First-principles data

Crystal & Symmetry & Case & Theory & Remark & Result & experiment \\
\hline
RhFe3N & Pm-3m, no. 221 & - & HSEsol & - & largest local spin magnetic moment μ_spin 2.982 Bohr magnetons & - \\
K3Cl2Br & P-3m1, no. 164 & +2% equibiaxial strain in (0001), other strain components zero & SCAN & - & directionally averaged hole effective mass (harmonic mean) 1.512 mₑ & - \\
SnTeSeO8 & P3m1 & on the lattice of SnMoTeO8 & PBE+D3(BJ) & doubtful & directionally averaged hole effective mass (harmonic mean) 4.667 mₑ & - \\
Sn4SSe2Te & Pmm2, no. 25 & - & MACE-MPA-0 (machine-learned potential) & without LO-TO splitting & top zone-centre optical mode 200 1/cm & - \\
Mn2CuAgAs2 & Pm, no. 6 & uniaxial strain ε = +1.5% along [100] & DFT-PBE & - & largest As–ligand distance in the first coordination shell 2.852 Å; average transverse strain -0.418 % & - \\
Mo & P63/mmc & - & DFT-PBEsol & - & average DOS within approximately ±0.2 eV of the Fermi level 1.283 states/eV per atom; mean magnitude of the group velocity on the Fermi surface 5.257 10⁵ m/s; energy relative to the body-centred cubic (bcc) structure 448.9 meV atom⁻¹ & - \\
trirutile MgSb2O6 & - & - & DFT-PBE & - & formation enthalpy -1.8 eV atom⁻¹ & formation enthalpy -1743 kJ/mol, or -2.007 eV/atom (bystromite (tetragonal), powder, 298.15 K, high-temperature oxide melt solution calorimetry) \\
TiHfSr2O6 & P4/mmm, no. 123 & - & DFT (LDA) & - & volume per atom 13 A^3/atom & - \\
BeCdSSe & P3m1, no. 156 & - & MACE-MPA-0 (machine-learned potential) & - & formation enthalpy -0.6 eV atom⁻¹ & - \\
B2 AgMg & - & at 8 GPa & vdW-DF-C09 & - & volume per atom 16 A^3/atom & AgMg (Pm-3m) at ambient pressure: volume 16.85 Å³/atom (diffraction) \\
HfTi2CN2 & P3m1, no. 156 & - & RPBE & - & calculated energy gap 0.0 eV & - \\
Nb2TaP3 & I4/mmm, no. 139 & at 4 GPa & CHGNet 0.3.0 (machine-learned potential) & - & volume per atom 16 A^3/atom & - \\
antifluorite SnMg2 & - & at 2 GPa & DFT (LDA) & - & average DOS within approximately ±0.2 eV of the Fermi level 0.064 states/eV per atom & - \\
Ga9Mn5Lu2 & I4/mmm, no. 139 & - & DFT-PBE & - & largest local spin magnetic moment μ_spin 3.180 Bohr magnetons & - \\
LiCaMg2 & P4/mmm & +2.4% biaxial strain in the (001) plane & PBE+D3(BJ) & doubtful & strain energy per atom 4.355 meV atom⁻¹ & - \\
LaAs3O8 & Cm, no. 8 & - & DFT (LDA) & doubtful & directionally averaged hole effective mass (harmonic mean) 3.558 mₑ & - \\